Calculated properties

## AlCuNiZr in F4̄3m
LDA results
volume: 13.8 Å³ per atom

## Pt₃Ta in Fmmm
GGA-PBEsol results
volume: 15.4 Å³ per atom
measured: Pt3Ta (Pmmn): volume 15.39 Å³/atom (diffraction)

## GeHf₃O₈ in I4̄2m
r²SCAN results
volume: 10.8 Å³ per atom

## B2 AlPt in Pm3̄m
r²SCAN results
volume: 14.4 Å³ per atom